tetragonal KMnP (P4/nmm, No. 129) by DFT-PBE (remark: not the ground state) => mean atomic volume 25.5 Å3/atom; vs lab value: volume 23.36 Å³/atom (diffraction)
breithauptite (NiSb) (P63/mmc, No. 194) by DFT-PBEsol => mean atomic volume 16.9 Å3/atom; vs lab value: volume 17.22 Å³/atom (diffraction)
CdZnSSe (P3m1) by PET-OMAD-S (machine-learned potential) => mean atomic volume 23.5 Å3/atom
In2GaB3N3P3 (P31m) by PET-OMat-S+D3(BJ) (machine-learned potential) => mean atomic volume 13.0 Å3/atom
monoclinic Zn2SnSiN4 (Pc, No. 7) by DFT-PBEsol => mean atomic volume 11.8 Å3/atom
rock salt PbTe by PET-MAD-S 1.6 (machine-learned potential) => mean atomic volume 35.2 Å3/atom; vs lab value: volume 33.73 Å³/atom (diffraction)
orthorhombic AlIn2N3 (Cmc21, No. 36) by PET-OMAD-S (machine-learned potential) => mean atomic volume 13.6 Å3/atom
rhombohedral Ge5Si2C3 (R3m, No. 160) by PET-OMat-S (machine-learned potential) => mean atomic volume 15.4 Å3/atom
TiNbO4 (Cmmm) by PET-OMat-S (machine-learned potential) => mean atomic volume 11.5 Å3/atom
CdHgSTe (P3m1) by Stillinger-Weber (force field) => mean atomic volume 29.0 Å3/atom
orthorhombic CsBC7 (Amm2, No. 38) by DFT-PBEsol => mean atomic volume 14.6 Å3/atom
LiSrAlIn2P4 (P-42m) by DFT-PBEsol => mean atomic volume 24.5 Å3/atom
LiNbO3-type GaFeO3 (R3c) by DFT-PBEsol (remark: not the ground state) => mean atomic volume 10.0 Å3/atom
Mn2AlSb (P21) by SevenNet-0 (machine-learned potential) => mean atomic volume 15.0 Å3/atom
trigonal PtAuSn2 (P-3m1, No. 164) by PET-OMAD-S (machine-learned potential) => mean atomic volume 21.1 Å3/atom
rhombohedral CdZnTe2 (R3m, No. 160) by bond-order (force field) => mean atomic volume 30.7 Å3/atom
CuAu-ordered Ga2AsSb by DFT-PBE => mean atomic volume 26.8 Å3/atom
orthorhombic Na2Au3 (Immm, No. 71) by PET-MAD-S 1.6 (machine-learned potential) => mean atomic volume 22.5 Å3/atom
hexagonal InGaSe2 (P63mc, No. 186) by PBE+D3(BJ) => mean atomic volume 26.8 Å3/atom
rhombohedral InGaAl2O6 (R3, No. 146) by DFT-PBEsol => mean atomic volume 9.8 Å3/atom
hexagonal TiNiGa (P-62m, No. 189) by DFT-PBEsol => mean atomic volume 13.4 Å3/atom; vs lab value: volume 14.08 Å³/atom (diffraction)
cubic Al3Ag (Pm-3m, No. 221) by DFT-PBE => mean atomic volume 16.9 Å3/atom
Rb2Pb2Cl3IBr2 (Pmm2) by DFT-r2SCAN => mean atomic volume 40.4 Å3/atom
Ca2F3Br (R3m) by DFT-PBEsol => mean atomic volume 17.5 Å3/atom